With r2SCAN, we obtain for TiW3C3 (Pm-3m, #221) an atomic volume of 11 A^3/atom. Calculations on AgAlSi2As4 (I-4) with r2SCAN yield an atomic volume of 22 A^3/atom. With r2SCAN+rVV10, we obtain for MgTe8 (P1, #1) an atomic volume of 33 A^3/atom. Calculations on BiMo3Te3 (Imma, #74) with r2SCAN+rVV10 yield an atomic volume of 28 A^3/atom. Calculations on LuScAl2O6 (Pmc21, #26) with r2SCAN yield an atomic volume of 10 A^3/atom. Calculations on Ru4AlSi3 (P4/mmm, #123) with r2SCAN yield an atomic volume of 13 A^3/atom. Calculations on InGa3N4 (Pmn21, #31) with r2SCAN yield an atomic volume of 12 A^3/atom. With r2SCAN, we obtain for CuGa3P2Se2 (P-4m2, #115) an atomic volume of 21 A^3/atom. Calculations on nickel chromate (Cmcm, #63) with r2SCAN+U yield an atomic volume of 12 A^3/atom. Measurements on NiCrO4 (Cmcm) find a volume of 11.57 Å³/atom (diffraction). Calculations on Al6(C3H8N6)F20·2H2O (Fmm2, #42) with r2SCAN+rVV10 yield an atomic volume of 9 A^3/atom. With HSE06, we obtain for Mg7CdO8 (R-3m, #166) an atomic volume of 10 A^3/atom. Calculations on HfCuSi (I4/mmm, #139) with r2SCAN yield an atomic volume of 15 A^3/atom.